| formula | functional | result | observed |
|---|---|---|---|
| rutile-type WO2 | DFT-LDA | density of states within about 0.2 eV of the Fermi level 0.253 states/eV per atom | - |
| fcc Co | GGA-PBE | density of states within about 0.2 eV of the Fermi level 1.145 states/eV per atom; mean Fermi velocity 3.829 10⁵ m/s; spin polarisation near the Fermi level -73.84 %; largest spin moment on one atom 1.701 μB | Co (cubic close-packed (fcc), nanocrystalline, Fm-3m): ordered moment 1.8 μB (film, 21.6 nm, for Co, 300 K, SQUID magnetometry) |